FeNiSi (space group P6₃/mmc) / r2SCAN+rVV10 / volume per atom 11.1 Å³ per atom
MgTi₂B₂N₂ (space group R3̄m) / DFT (PBE) / mass per unit volume 4.28 g/cc / cohesive energy of the solid 6.15 eV atom⁻¹ / density of states at the Fermi level 0.23 per eV per atom
potassium disilicate (space group Aea2) / DFT (r2SCAN) / formation enthalpy -2.71 eV atom⁻¹ [experiment: K2Si2O5 (γ): formation enthalpy = -593.5 kcal/mol (298 K)]
Li₂BaHfSi₂O₈ (space group P3̄) / hybrid DFT (HSE06) / formation enthalpy -3.01 eV atom⁻¹
manganese(II) oxide (space group Pa3̄) / r2SCAN+U / net magnetization 0.00 Bohr magnetons per atom
Cu₂CdHfTe₄ (space group P4̄2m) / r2SCAN with spin-orbit coupling / split-off energy Δ0 at the VBM in r²SCAN 0.240 eV / r²SCAN spin-splitting energy ΔE at the VBM 0.000 meV / r2SCAN-calculated Rashba SOC parameter α of the VB edge 0.02 eV Å / conduction-band-edge spin splitting calculated with r²SCAN 26 meV / Rashba parameter at the conduction band minimum (r2SCAN) 0.41 eV Å
calcium magnesium nitride (space group P3̄m1) / r2SCAN+rVV10 / formation enthalpy -1.03 eV atom⁻¹
NaB₅C (space group P4mm) / DFT (PBE) / mass per unit volume 2.18 g/cc / energy relative to competing phases -58 meV per atom / cohesive energy of the solid 5.88 eV atom⁻¹
CaBi₂Te₄ (space group R3̄m) / hybrid DFT (HSE06) / calculated band gap 1.41 eV
Lu₂Ni₂In (space group P4/mbm) / DFT (r2SCAN) / calculated band gap 0.00 eV
Na₄P₂S₇ (space group Cm) / hybrid DFT (HSE06) / calculated band gap 3.23 eV
phosphorus oxynitride (space group Cc) / DFT (r2SCAN) / formation enthalpy -1.28 eV atom⁻¹ [experiment: PON (alloy, I-42d): formation enthalpy = -371.7 kJ/mol (298 K, high-temperature solution calorimetry in sodium molybdate melt)]
InMo₆S₈ Chevrel phase / DFT (r2SCAN) / calculated band gap 0.00 eV
Np₃Ru₂Hg (space group P4/mmm) / DFT (PBE) / net magnetization 1.07 Bohr magnetons per atom
copper chromium selenophosphate (space group C2) / r2SCAN+rVV10 / formation enthalpy -0.34 eV atom⁻¹
RbPbY₄Te₄ (space group R3̄m) / DFT (r2SCAN) / shear elastic modulus 26 GPa / modulus of elasticity 64 GPa